Formula  Space group  System  Functional  Remark  Maximum zone-center phonon frequency (no LO-TO splitting) [1/cm]  expt.
rocksalt indium nitride  Fm-3m  -1.6% [001] uniaxial strain  MACE-MPA-0 (machine-learned potential)  without LO-TO splitting  280  InN (F-43m): highest zone-centre phonon 457 cm⁻¹ (film, Raman scattering)
tetragonal YSc<sub>2</sub>N<sub>3</sub>  I4/mmm  -  PET-OMat-S (machine-learned potential)  without LO-TO splitting  572  -